Ta<sub>3</sub>TiRh<sub>2</sub> (space group P4mm, no. 99)
functional: PET-OMat-S (machine-learned potential)
volume: 17 Å³/atom

PdF<sub>3</sub> (space group R-3c, no. 167), +5.4% shear strain between [1-100] and [11-20]
functional: r2SCAN+SOC
density of states within about 0.2 eV of the Fermi level: 0.546 states/eV per atom

Y2InCu3O6 (space group C2/m)
functional: r2SCAN
calculated band gap: 2.2 eV

ZrNbW<sub>2</sub>N<sub>4</sub> (space group Pmm2, no. 25)
functional: PET-OMat-S (machine-learned potential)
bulk modulus: 331 GPa

CaLuTeSe (space group R3m, no. 160)
functional: PBEsol
phonon-limited resistivity at 300 K: 32 μΩ cm

Cu2O (space group Pn-3m), +1.5% uniaxial strain along [111]
functional: LDA+U
energy relative to the unstrained cell: 0.097 meV/atom
uniaxial stress, positive in tension: 0.156 GPa

RuB (space group P-6m2, no. 187)
functional: PBEsol
formation energy: -0.4 eV/atom

VWCN (space group Amm2, no. 38), on the lattice of NbWCN
functional: PBEsol+DMFT
largest lasting moment of a d shell in the paramagnet: 0.089 μB
largest instantaneous moment of a d shell: 1.756 μB
mass enhancement of the quasiparticles: 1.195

VPt (space group Pm-3m, no. 221)
functional: HSE06
density of states within about 0.2 eV of the Fermi level: 0.772 states/eV per atom
largest spin moment on one atom: 2.328 μB

beta-Mg<sub>2</sub>V<sub>2</sub>O<sub>7</sub>
functional: r2SCAN
volume: 12 Å³/atom
lab value: volume 12.13 Å³/atom (diffraction)

WZnAl<sub>2</sub> (space group I-4m2, no. 119), +1% biaxial strain in the (001) plane
functional: HSE06
lowest optical phonon at the zone centre (negative if imaginary): 141.9 cm⁻¹

Ag<sub>3</sub>AsS<sub>2</sub>Te<sub>2</sub> (space group C2, no. 5), on the lattice of Ag3SbS2Te2
functional: PBEsol
remark: doubtful: the gap is so narrow that the bands may be crossed or inverted
calculated smallest direct gap: 0.060 eV

ordered Hg<sub>0.5</sub>Zn<sub>0.5</sub>S (space group Pmc2<sub>1</sub>, no. 26)
functional: PBEsol
remark: doubtful
static dielectric constant: 14

cubic perovskite BaMoO3 (space group Pm-3m), +2.4% biaxial strain in the (001) plane
functional: PBEsol
remark: doubtful
energy relative to the unstrained cell: 15.03 meV/atom

InAl<sub>2</sub>N<sub>3</sub> (space group P3m1, no. 156), -2% uniaxial strain along [0001]
functional: r2SCAN-L
energy relative to the unstrained cell: 5.546 meV/atom
uniaxial stress, positive in tension: -7.128 GPa

LaIn<sub>2</sub> (space group Imma, no. 74)
functional: HSE06
calculated band gap: 0.0 eV

Ti2IClBr4 (space group Pm)
functional: r2SCAN
remark: doubtful: it includes the strain energy of another functional's geometry
formation energy: -1.6 eV/atom

Co<sub>9</sub>Ni<sub>2</sub>Ir (space group P-62m, no. 189)
functional: HSE06
remark: doubtful: the run may have ended in a false, metastable or unconverged electronic or spin state
formation energy: 0.0 eV/atom

Au<sub>3</sub>Cu<sub>2</sub>In (space group P-6m2, no. 187)
functional: LDA
volume: 16 Å³/atom

MgSiAs2 (space group Pna21)
functional: PBEsol
transverse speed of sound in a polycrystal: 2.723 km/s
elastic Debye temperature: 317.1 K

CoCu2 (space group P-62m)
functional: HISS
calculated band gap: 0.0 eV

InGa<sub>3</sub>BAs<sub>5</sub> (space group R3m, no. 160), on the lattice of InGa3BP5
functional: r2SCAN
mean distance to the nearest neighbour: 2.277 Å
mean distance from the As site to its first shell of neighbours: 2.339 Å

Cs<sub>2</sub>Ca<sub>2</sub>SbAs (space group P4mm, no. 99)
functional: PBEsol
static dielectric constant: 12

Ca<sub>3</sub>AsFBr<sub>2</sub> (space group P4/mmm, no. 123)
functional: MS2
formation energy: -2.1 eV/atom